InAlN2 [R3m] was studied in PET-OMat-S (machine-learned potential), where its average κ_L at 300 K equals 75.10 W/m-K, its phonon thermal conductivity perpendicular to the c-axis at 300 K equals 78.99 W/m-K, its lattice thermal conductivity in the c direction at 300 K equals 67.30 W/m-K and its isotropic average of the lattice thermal conductivity tensor at 300 K in the absence of isotopic disorder equals 75.93 W/m-K.
epsilon-Ti2N [P42/mnm] was studied in r²SCAN, where its atomic volume equals 12 Å³/atom. Measurements on Ti2N (P42/mnm) find a volume of 12.37 Å³/atom (diffraction).
Li2MgIn [Fm-3m, No. 225] was studied in LDA (remark: without LO-TO splitting), where its top zone-centre optical mode equals 347 cm-1.
Within PBE, ordered In0.5Al0.5 [Fd-3m, No. 227] is found to have an average DOS within approximately ±0.2 eV of the Fermi level of 0.477 states/eV per atom.